crystal	symmetry	case	method	remark	result	lab value
Ca2MnIrSi2	P4/nmm, No. 129	-	DFT (r2SCAN)	-	mass density 5.28 g/cm3; decomposition energy (negative if stable) 22 meV atom⁻¹; cohesion energy 4.67 eV per atom; density of states at the Fermi level 0.29 per eV per atom	-
NV⁻ in diamond with side Ge+Ge at (0, +2, −2)% strain	-	-	our DFT code (PBE, 216 sites)	-	fine-structure parameter D 2470 MHz; anisotropic hyperfine constant b of ¹³C at C1 23.3 MHz	-
Be3Te2Br2	I-42d, No. 122	Li_{Be} center	the study of a defect (r2SCAN+rVV10, against HSE06's band edges, with one trapped carrier's self-interaction removed)	-	defect formation enthalpy at mid-gap EF under the growth conditions most favourable to the defect 0.10 eV	-
Lu2CdSe4	Fd-3m, No. 227	-	r2SCAN+rVV10	-	cell volume per atom 27.2 Å^3/atom	-
Rh6Ir4Pt	C2/m, No. 12	(51-1) surface plane	RPBE	-	adsorption energy of atomic nitrogen at the GGA-RPBE level -0.16 eV; adsorption energy of atomic oxygen at the GGA-RPBE level 0.61 eV; ΔE_N* − ΔE_O* (RPBE) -0.76 eV	-
ZrNiGa	P-62m, No. 189	(11-21) surface plane	RPBE	-	adsorption energy of atomic carbon at the GGA-RPBE level 1.73 eV	-
Tl3AsS4	Pnma, No. 62	-	r2SCAN+rVV10	-	cell volume per atom 27.2 Å^3/atom	volume 27.39 Å³/atom (diffraction)
silicon with gallium and phosphorus concentrations of 10^19.75 and 10^16 cm⁻³ respectively, grown at 1200 °C under a hydrogen partial pressure of 10^−4 bar and post-annealed at 600 °C	-	-	HSE (25% exact exchange in Si, 33% in Ge) defect energies with mass action	in holes, at the solubility limit	common logarithm of the doping limit per cubic centimetre 20.06	-
yttrium platinum borocarbide	I4/mmm, No. 139	-	DFT (r2SCAN)	-	mass density 11.05 g/cm3; decomposition energy (negative if stable) 62 meV atom⁻¹; cohesion energy 6.61 eV per atom; density of states at the Fermi level 0.37 per eV per atom	-
cubic trilithium bismuthide	-	-	r2SCAN+rVV10	-	mass density 5.13 g/cm3; decomposition energy (negative if stable) -66 meV atom⁻¹; cohesion energy 2.47 eV per atom	density 5.03 g/cm³ (cubic, X-ray)
Al2O3: the α-Al2O3(0001) surface with 2 F and 2 H added, structure 6f907d	-	-	DFT (r2SCAN)	-	relative energy (starting structure = 0) -0.38 eV	-
YNi2Th2N5	Immm, No. 71	-	DFT (r2SCAN)	-	cell volume per atom 13.2 Å^3/atom	-
GeO2 doped to 10^15.2 cm⁻³ with aluminum, grown at 950 °C in 10^−1 bar of hydrogen with the anion chemical potential a fraction 1 of the way from the anion-poor to the anion-rich limit, and subsequently annealed at 950 °C	-	-	VASP (PBEsol)	hydrogen from H2 or its compound with the anion, whichever gives it the lower chemical potential	Fermi level EF at T = 300 K 0.263 eV; acceptor level measured from the valence-band edge 0.112 eV; chemical-potential supersaturation -2.10 eV	-
AcS	P-6m2, No. 187	-	r2SCAN+rVV10	-	mass density 7.36 g/cm3; decomposition energy (negative if stable) 187 meV atom⁻¹; cohesion energy 5.60 eV per atom; density of states at the Fermi level 0.24 per eV per atom	-
PbTiO4	P-421m	(110) surface	DFT (r2SCAN)	-	VBM depth below vacuum (semi-local functional) 7.40 eV; E_vac − E_CBM (semilocal DFT) 5.99 eV	-
Y2Be2GeO7	P-42_1m, No. 113	-	DFT (r2SCAN)	-	mass density 4.83 g/cm3; decomposition energy (negative if stable) -20 meV atom⁻¹; cohesion energy 6.43 eV per atom	-